DFT results

Calculations on Be3 Cd3 Se5 Te1 [P3m1, no. 156] with DFT-HSE06 yield a calculated energy gap of 1.97 eV.
With DFT-r2SCAN, we obtain for Cs1 P2 Rb1 Zn2 [P-3m1, no. 164] a calculated energy gap of 0.83 eV.
Calculations on Ag4 Br3 I1 [I-42m, no. 121] with TASK yield an effective mass of electrons of 0.30 mₑ.
Calculations on N1 Ta1 Ti3 [Pm-3m, no. 221] with LDA (VWN) yield a near-Fermi-level density of states (DOS, window half-width ≈ 0.2 eV) of 0.578 states/eV per atom.
Calculations on Hf1 Se8 Sn3 [P-3m1, no. 164] with vdW-DF-cx (remark: doubtful: it includes the strain energy of another functional's geometry) yield a mixing energy relative to SnSe2 and HfSe2 in the P-3m1 structure of 44.57 meV atom⁻¹.
Calculations on S3 Se2 Te1 Zr3 [P3m1, no. 156] with rVV10 yield an atomic volume of 25.3 Å³/atom.
Calculations on Ag8 Mn1 [I4/mmm, no. 139] with DFT-r2SCAN (remark: not the ground state; without LO-TO splitting) yield a highest Γ-point phonon frequency of 165 1/cm.
Calculations on Ca1 N1 Zn1 [P42/mmc, no. 131] with DFT-PBEsol (remark: doubtful: two programs disagree under PBEsol) yield a c-axis resistivity–mean free path product of 39.72 10⁻¹⁶ Ω m².
Calculations on Nb1 Re2 Zr1 [P4/mmm, no. 123] with DFT-PBEsol yield a minimum optical phonon frequency ω_min at the Γ point (imaginary modes negative) of 126.4 1/cm.
Calculations on Ca1 Ir1 Ru1 Si2 [I-4m2, no. 119] with DFT-HSE06 yield a near-Fermi-level density of states (DOS, window half-width ≈ 0.2 eV) of 0.354 states/eV per atom, a Hill shear modulus of 90.40 GPa, an aggregate Young's modulus Y (VRH) of 222.9 GPa, an elastic constant C11 of 300.3 GPa, an elastic constant C12 of 96.18 GPa and an elastic constant C13 of 73.70 GPa.
Calculations on LaCo2B2 [I4/mmm] (-3% biaxial strain in the (001) plane) with MACE-MPA-0 (machine-learned potential) yield a minimum optical phonon frequency ω_min at the Γ point (imaginary modes negative) of 132.0 1/cm.
With DFT-PBEsol, we obtain for Sr5MgS6 [C2/m] a mean high-frequency relative permittivity of 5.025 and an orientationally averaged refractive index in the long-wavelength limit of 2.242.
Calculations on Al3 Ti1 [P4/mmm, no. 123] with EAM (force field) yield an atomic volume of 17.0 Å³/atom.
Calculations on N2 Te1 Zr2 [P63/mmc, no. 194] (under biaxial strain of +2% in the (0001) plane) with DFT (LDA) yield a near-Fermi-level density of states (DOS, window half-width ≈ 0.2 eV) of 0.105 states/eV per atom.
With PET-OMAD-S (machine-learned potential), we obtain for Ir1 Pt1 W2 [Cmmm, no. 65] a bulk modulus K of 332 GPa.
Calculations on B2 N1 P1 [Pmn21, no. 31] (under +1.8% shear between [100] and [010]) with DFT-PBEsol yield a mean nearest-neighbor separation of 1.671 angstrom, a minimum first-shell distance around P of 1.862 angstrom and a largest P–ligand distance in the first coordination shell of 1.964 angstrom.
With DFT-HSE06, we obtain for Ru1 Si1 [F-43m, no. 216] a calculated smallest direct gap of 0.580 eV. As measured, Ru1 Si1 (P213) has a band gap of 0.31 eV (activated resistivity).
Calculations on Ga1 O1 Sc3 [Pm-3m, no. 221] with DFT-PBEsol yield a minimum optical phonon frequency ω_min at the Γ point (imaginary modes negative) of 148.5 1/cm, an electron-phonon coupling constant λ of 0.312 and an average distance an electron travels between collisions at room temperature of 5.582 nm.
With DFT-PBEsol, we obtain for Sr2Ge3Al [P-6m2] an atomic volume of 24.7 Å³/atom.
With DFT-PBEsol, we obtain for Ge1 S2 [Pna21, no. 33] a calculated energy gap of 2.19 eV. Experiment gives Ge1 S2 (amorphous) an optical gap of 3.2 eV (298 K, approximate).
Calculations on Ge1 Ir1 Mo1 Si1 [P4mm, no. 99] with r²SCAN+SOC yield an atomic volume of 14.0 Å³/atom.
Calculations on Au1 Cu2 In1 [P4/mmm, no. 123] with DFT-PBEsol yield a bulk modulus K of 138 GPa.
Calculations on C2 N1 Nb6 O3 [Cm, no. 8] with MACE-MPA-0 (machine-learned potential) (remark: doubtful: it relaxed to a cell whose proportions differ from the given one's by over 8%) yield a transverse elastic wave velocity in the polycrystal of 3.109 km s⁻¹ and a Debye temperature from elastic constants of 459.7 K.
With DFT-r2SCAN, we obtain for Hf1 Mg1 O3 [C2/m, no. 12] an effective mass of electrons of 0.43 mₑ.